Computed values

tetragonal Nb2Ti2BiSb (niobium titanium bismuth antimonide) [I4mm, #107] by r2SCAN → volume 20.7 Å^3/atom
tetragonal Ba2ZrTiN4 (barium zirconium titanium nitride) [P4mm, #99] by r2SCAN → volume 17.1 Å^3/atom
RhZn2Ga [P21/m], -0.5% biaxial strain in the (001) plane by r2SCAN → volume 13.9 Å^3/atom
orthorhombic Bi2Te3 (bismuth telluride) [Fdd2, #43] by PBEsol → volume 34.2 Å^3/atom [experiment: Bi2Te3 (R-3m): volume 33.87 Å³/atom (diffraction)]
Cs2InH5 [P4/mmm], +2% uniaxial strain along [110] by HSE06 → volume 22.5 Å^3/atom
tetragonal Na4O5S [I4, #79] by PBEsol → volume 11.8 Å^3/atom
Al6W5Ru [Immm] by PET-OMat-S (machine-learned potential) → volume 15.4 Å^3/atom
hexagonal La-Cu compound LaCu [P6_3/mmc, #194] by LDA → volume 22.6 Å^3/atom